Simulation summary

A neutral Pt_Se center (next to 2 Pt and 1 Te) in a sheet of PtTeSe₄ (periodic cell with 36 atoms) was studied in r2SCAN meta-GGA, where its calculated widest DOS gap near the Fermi level E_F equals 0.511 eV and its calculated gap between the highest occupied and lowest unoccupied levels equals 0.511 eV.

a GaPtLa₂(010) slab (space group P2₁/m, #11) (6.5 Å thick film) was studied in DFT (PBEsol), where its work function φ equals 3.2 eV.

Within DFT (PBEsol), Cu2Ga2S3Te (space group C2) is found to have a calculated widest DOS gap near the Fermi level E_F of 0.556 eV and a calculated gap between the highest occupied and lowest unoccupied levels of 0.556 eV.

a Ni₃HfGe₂(101̄0) slab (space group P6₃/mmc, #194) (3.5 Å thick film) was studied in r2SCAN meta-GGA, where its work function φ equals 4.6 eV.

Within HSE06 hybrid DFT, AlPtCa (space group Pbcm, #57) is found to have a calculated energy band gap of 0.0 eV.

a TlHgCl(100) slab (space group P4/nmm, #129) (8.7 Å thick film) was studied in HSE12, where its calculated energy band gap equals 2.0 eV.

Zn₅MgS₅Te (space group P3m1, #156) was studied in HSE06 hybrid DFT, where its calculated widest DOS gap near the Fermi level E_F equals 1.280 eV and its calculated gap between the highest occupied and lowest unoccupied levels equals 1.280 eV.

The (0001) surface of TaNb2Co9 (space group R-3m) (12.3 Å film) was studied in SOGGA, where its net magnetic moment μ equals 0.5 μB per atom.

Within r2SCAN meta-GGA, In3Al2P3Sb2 (space group Cm) is found to have an average volume per atom of 27 Å3/atom.

Within HSE06 hybrid DFT, a ZnRh₅W₄(101) slab (space group P4/mmm, #123) (5.4 Å thick film) is found to have a work function φ of 4.2 eV.

AgPd₇ (space group Fm3̄m, #225) was studied in r2SCAN meta-GGA, where its a equals 7.872 Å.

Within HSEsol, a Ni₃Co(112̄0) slab (space group P6̄m2, #187) (3.7 Å thick film) is found to have a calculated energy band gap of 0.0 eV.

A Bi_Sb center in PdSrSb (space group P6₃/mmc, #194) (1 out of 8) was studied in DFT-LDA, where its density of electronic states g(E) within roughly 0.4 eV on either side of the Fermi level equals 0.691 states/eV per atom.

Within DFT (PBEsol), CdHg5Te6 (space group P31m) is found to have a bulk modulus B of 41 GPa.

A neutral Au vacancy in SrAuZn3 (space group I4mm) (25-atom cell, from the pure elements) was studied in r²SCAN+SOC, where its formation enthalpy equals 1.6 eV.

a RuWO₄(100) slab (space group Cmmm, #65) (13.5 Å thick film) was studied in DFT (PBEsol), where its density of electronic states g(E) within roughly 0.2 eV on either side of the Fermi level equals 0.529 states/eV per atom.

Within r2SCAN meta-GGA, a RhIr₈(100) slab (space group I4/mmm, #139) (4.1 Å thick film) is found to have an E_surf of 3.1 J m-2.

Within TASK, an As_C center in PtK₂C₆N₆ (space group P3̄1m, #162) (1 out of 18) is found to have a total spin magnetic moment of the cell of 1 μ_B and a maximum spin magnetic moment on a single atom of 0.590 μ_B.

Within DFT-LDA, scheelite-type CsTcO4 (space group I41/a) (remark: doubtful: it relaxed to a cell whose proportions differ from the given one's by over 8%) is found to have a formation energy of -2.1 eV atom⁻¹.

TaTiScO₆ (space group P4₂nm, #102) was studied in DFT (PBEsol), where its elastic tensor component C13 equals 146.9 GPa, its elastic tensor component C33 equals 462.7 GPa, its elastic tensor component C44 equals 95.26 GPa, its Poisson's ratio (Hill) equals 0.299, its polycrystalline longitudinal elastic wave velocity v_l equals 7.616 km/s and its transverse elastic wave velocity in the polycrystal equals 4.077 km/s.

Within DFT (PBEsol), a neutral V_Pd center (next to 4 Mg, 4 Pd and 4 Pt) in Pd₃PtMg₂ (space group Cmmm, #65) (periodic cell with 36 atoms) is found to have a density of electronic states g(E) within roughly 0.4 eV on either side of the Fermi level of 0.512 states/eV per atom.

a Cd₂MgTe₃(010) slab (space group Cc, #9) (6.9 Å thick film) was studied in HSE06 hybrid DFT, where its calculated smallest valence-to-conduction band gap at the same k-point equals 2.570 eV.

Within DFT (PBEsol), the (10-10) surface of WTi2O6 (space group P-31m) (8.6 Å film) is found to have a calculated energy band gap of 0.0 eV.

Within DFT (PBEsol), a Cu₄Au₂Pt₃(100) slab (space group C2/m, #12) (12.0 Å thick film) (remark: doubtful) is found to have a density of electronic states g(E) within roughly 0.2 eV on either side of the Fermi level of 0.531 states/eV per atom.

The (10-10) surface of Ni2AuIn (space group P6mm) (14.6 Å film) was studied in HSE06 hybrid DFT, where its calculated energy band gap equals 0.0 eV.

PtPd₃La₄Si₄ (space group C2, #5) was studied in BEEF-vdW, where its density of electronic states g(E) within roughly 0.4 eV on either side of the Fermi level equals 0.662 states/eV per atom.

Within r²SCAN+rVV10, VInO₄-I is found to have a formation energy of -2.3 eV atom⁻¹.

Within DFT (PBEsol), Zr3RhCu2Al3 (space group P-62m) is found to have a density of electronic states g(E) within roughly 0.4 eV on either side of the Fermi level of 0.767 states/eV per atom, a shear modulus (VRH average) of 68.13 GPa, an E_Hill of 176.1 GPa, an elastic tensor component C11 of 219.8 GPa, an elastic tensor component C12 of 86.37 GPa and an elastic tensor component C13 of 117.5 GPa.

The (001) surface of Na3Ca2TaO6 (space group Fddd) (9.8 Å film) was studied in HSEsol, where its VBM depth below vacuum equals 4.7 eV.

Within r²SCAN-L, a neutral V_Al center (14-fold site) in Al₄AgCoRu₂ (space group R3̄m, #166) (periodic cell with 32 atoms) is found to have a density of electronic states g(E) within roughly 0.4 eV on either side of the Fermi level of 0.318 states/eV per atom.

A Pt_Bi center (site 2 of 2) in triclinic TaBiO₄ (1 out of 4) was studied in DD-RSH-CAM (remark: doubtful), where its calculated widest DOS gap near the Fermi level E_F equals 2.614 eV. In the lab, undoped TaBiO4 (P-1) shows a band gap of 2.77 eV (powder, UV-visible diffuse reflectance).

Pt₄NiU (space group F4̄3m, #216) was studied in HSE06 hybrid DFT, where its calculated energy band gap equals 0.0 eV.